Simulation summary

Formula & Space group & System & Method & Remark & Result & lab value \\
\hline
monoclinic Ga(HF₂)F₂ & #14 & - & r2SCAN+rVV10 & - & volume per atom 11.0 A^3/atom & - \\
monoclinic CuTi₂S₄ & #6 & - & r²SCAN & the magnetic order is undecided & net magnetization 0.14 μB per atom & - \\
rhombohedral Mn₈Si & #166 & - & r²SCAN & - & mass per unit volume 6.25 g/cm3; energy above the convex hull of competing phases 92 meV atom⁻¹; cohesive energy per atom 3.42 eV/atom; N(EF) 0.75 per eV per atom & - \\
monoclinic CuZnO₂ & #12 & - & r2SCAN+U & - & E(lowest collinear) − E(spin spiral) 0.9 meV per magnetic atom; twist rate of the spin spiral 277 ° per nm; pitch length of the magnetic spiral 13 Å; spin-spiral turn angle between the closest neighbors that turn, measured from collinear alignment 79 degrees & - \\
tetragonal Ge₂Se₅ & #142 & - & r2SCAN+rVV10 & - & mass per unit volume 4.25 g/cm3; energy above the convex hull of competing phases 48 meV atom⁻¹; cohesive energy per atom 3.30 eV/atom & - \\
tetragonal ZrMn₂Fe₆ & #141 & (110) face & r²SCAN & - & specific surface energy 2.15 J/m2 & - \\
hexagonal TaCoB & #189 & (21-31) face & r²SCAN & - & specific surface energy 3.39 J/m2 & - \\
trigonal Fe₂Pd₃CuAl₆ & #164 & - & r²SCAN & - & E_form -0.55 eV/atom & - \\
LaTi3O6 & P212121 & - & r2SCAN+U & - & E_form -3.34 eV/atom & - \\
pyroxmangite (MnSiO₃) & #2 & - & r2SCAN+U & - & net moment per magnetic atom from an unconstrained noncollinear calculation 0.00 μ_B & - \\
tetragonal TiAg₅Hg & #129 & - & r²SCAN & the magnetic order is undecided & site magnetic moment (max.) 1.09 μ_B; spontaneous magnetization 0.02 T; magnitude of the spin polarisation P at the Fermi energy 4 %; energetic preference for ferromagnetism over the lowest-lying alternative ordering 0.0 meV per magnetic atom & - \\
Sr2AlIrS5 & Cmcm & - & r²SCAN & - & computed E_gap 0.90 eV & - \\
monoclinic HgNiSe₂ & #12 & - & r2SCAN+rVV10 & - & volume per atom 21.5 A^3/atom & - \\
cubic RbRaAs & #216 & - & r2SCAN, Reuss's bound at 300 K & - & bulk modulus (Reuss bound) at 300 K calculated with r²SCAN 19.8 GPa & - \\
rhombohedral Ba₈Mn₃Os₄WO₂₄ & #166 & - & r2SCAN+U & - & shear modulus 57 GPa; Young's modulus 148 GPa & - \\
orthorhombic NiMnS₂ & #58 & - & r2SCAN+rVV10 & - & computed E_gap 0.17 eV & - \\
orthorhombic La₂MoO₆ & #68 & - & r²SCAN & - & net magnetization 0.00 μB per atom & - \\
orthorhombic Cu₁₀W₈O₂₉ & #42 & - & HSE06 & - & volume per atom 13.5 A^3/atom & - \\
monoclinic Zn₂Al₂O₅ & #12 & - & r²SCAN & - & volume per atom 9.5 A^3/atom & - \\
trigonal InW₂N₅ & #147 & - & r²SCAN & - & net magnetization 0.00 μB per atom & - \\
monoclinic Li₃B₄O₆N & #9 & - & r²SCAN & - & mass per unit volume 3.03 g/cm3; energy above the convex hull of competing phases 114 meV atom⁻¹; cohesive energy per atom 5.95 eV/atom & - \\
Na2Ti5Se8 & Cm & double counting: fixed, bands: r2scan, kelvin: 600 & r2SCAN+DMFT at 600 K with a fixed double counting & - & percentage of magnetic-ion-derived states at the poorer edge of the DMFT gap Eg, reported as 0 if Eg is zero or set by a wide band 0.00 % & - \\
orthorhombic ErZrSbO₅ & #60 & spin-paired calculation & r2SCAN+rVV10 & - & mass per unit volume 7.06 g/cm3 & - \\
cubic CeSc(BH₄)₆ & #202 & - & r2SCANh & - & mean reaction energy for full H₂ release 0.34 eV per molecule; total mass fraction releasable as H₂ 8.83 % & - \\
Al2MoO6 & P-31m & - & r²SCAN & - & compression modulus 261 GPa & - \\
monoclinic Co₂GaB & #12 & - & r²SCAN & - & site magnetic moment (max.) 1.04 μ_B; spontaneous magnetization 0.00 T; magnitude of the spin polarisation P at the Fermi energy 0.00 %; energetic preference for ferromagnetism over the lowest-lying alternative ordering -23 meV per magnetic atom & - \\
MgSc₂Se₄ spinel & - & - & r²SCAN & - & computed smallest direct gap 1.53 eV & optical gap = 2.3 eV (a weak edge, below a stronger one near 2.8 eV, at 295 K, from a Tauc plot of absorption, on a powder) \\
orthorhombic Sr₃Al₅P & #59 & - & r²SCAN & - & E_form -0.52 eV/atom & - \\
trigonal NiAlGe₂ & #164 & - & r²SCAN & - & mass per unit volume 5.49 g/cm3; energy above the convex hull of competing phases 38 meV atom⁻¹; cohesive energy per atom 4.30 eV/atom; N(EF) 0.21 per eV per atom & - \\
trigonal Al₄Ge₃SiSe₄ & #156 & - & r2SCAN+rVV10 & - & shear modulus 23 GPa; Young's modulus 58 GPa & - \\
monoclinic ScTi₃N₅ & #8 & - & r2SCAN+rVV10 & - & net magnetization 0.00 μB per atom & - \\
Cu2Hg2SnSe5 & P21 & - & r2SCAN+rVV10 & - & E_form -0.29 eV/atom & - \\